Computed values

cubic Ir4MgY in F-43m, no. 216 was studied in PET-OMat-S (machine-learned potential), where its compression modulus equals 196 GPa.

Within GGA-PBEsol, rhombohedral V2W3Zr2 in R-3m, no. 166 is found to have a compression modulus of 202 GPa.

Ti3Ru3IrRh2Al3 in Imm2 was studied in PET-OMat-S (machine-learned potential), where its compression modulus equals 206 GPa.

orthorhombic Hg2MgO3 in Pmm2, no. 25 was studied in GGA-PBEsol, where its compression modulus equals 94 GPa.

Within PET-OMAD-S (machine-learned potential), tetragonal TiW3 in P4/mmm, no. 123 is found to have a compression modulus of 241 GPa.

trigonal Cs2I3Rb in P-3m1, no. 164 was studied in GGA-PBEsol, where its compression modulus equals 10 GPa.

Within PET-OMAD-S (machine-learned potential), monoclinic ordered Ge0.25Si0.75O2 in C2/m, no. 12 is found to have a compression modulus of 269 GPa.

rhombohedral Be4HgS5 in R3m, no. 160 was studied in GGA-PBEsol, where its compression modulus equals 86 GPa.

Within PET-OMat-S (machine-learned potential), tetragonal Ag5CdSr in I-4m2, no. 119 is found to have a compression modulus of 59 GPa.

tetragonal Mg5PdZn in P4/mmm, no. 123 was studied in HISS, where its compression modulus equals 50 GPa.

monoclinic Ba2Ga4Se7Te in Pm, no. 6 was studied in GGA-PBEsol, where its compression modulus equals 29 GPa.

orthorhombic ordered AlP0.4As0.6 in Imm2, no. 44 was studied in PET-OMat-S+D3(BJ) (machine-learned potential), where its compression modulus equals 79 GPa.

Within AM05, PdPt2Sb2 in R-3m is found to have a compression modulus of 138 GPa.

Within rVV10, Sn4SiGe3Se12 in P1 is found to have a compression modulus of 25 GPa.

Within GGA-PBEsol, rock-salt magnesium selenide in Fm-3m, no. 225 is found to have a compression modulus of 65 GPa. In experiments on it, the bulk modulus is 62.8 GPa (powder, energy-dispersive X-ray diffraction under pressure).

trigonal Si5Sn in P3m1, no. 156 was studied in GFN1-xTB (tight binding), where its compression modulus equals 76 GPa.

Ga2Br4ICl in Cm was studied in MACE-MPA-0+D3(BJ) (machine-learned potential), where its compression modulus equals 18 GPa.

Within GGA-PBEsol, Cd4SeSPo2 in I-4 is found to have a compression modulus of 45 GPa.

ZnInAlSe4 in I-4 was studied in LDA, where its compression modulus equals 42 GPa.

Within GGA-PBEsol, ZrGeO4 in Cmmm is found to have a compression modulus of 218 GPa. When ZrGeO4 (I41/a) is measured, the bulk modulus is 238 GPa (high-pressure angle-dispersive powder X-ray diffraction).

Within SevenNet-l3i5+D3(BJ) (machine-learned potential), Cd6ZnSe3Te4 in R3m is found to have a compression modulus of 43 GPa.

orthorhombic C4WZr3 in Amm2, no. 38 was studied in PET-OMAD-S (machine-learned potential), where its compression modulus equals 172 GPa.

cubic GaNiPdTi in F-43m, no. 216 was studied in GGA-PBEsol, where its compression modulus equals 180 GPa.

monoclinic Cs2O4Rb2Th in C2/m, no. 12 was studied in GGA-PBEsol, where its compression modulus equals 16 GPa.

Within MACE-MPA-0 (machine-learned potential), TaVGe in P4/nmm (remark: doubtful: the cell is unstable against strain in DFT) is found to have a compression modulus of 204 GPa.

tetragonal ordered MgS0.2Te0.8 in I-4m2, no. 119 was studied in GGA-PBEsol, where its compression modulus equals 39 GPa.

trigonal MgPb3Sn2Te6 in P3m1, no. 156 was studied in PET-OMAD-S (machine-learned potential), where its compression modulus equals 42 GPa.

rhombohedral As4In4SZn in R3m, no. 160 was studied in PET-OMat-S (machine-learned potential), where its compression modulus equals 49 GPa.

KGaSiSeS3 in P1 was studied in SevenNet-l3i5 (machine-learned potential), where its compression modulus equals 23 GPa.

Within GGA-PBEsol, trigonal HgMg2SSe2 in P3m1, no. 156 is found to have a compression modulus of 51 GPa.

monoclinic CdHgMgTe3 in Cm, no. 8 was studied in PET-MAD-S 1.6+D3(BJ) (machine-learned potential), where its compression modulus equals 40 GPa.

Rb2NaAgTiS4 in C222 was studied in GGA-PBEsol, where its compression modulus equals 21 GPa.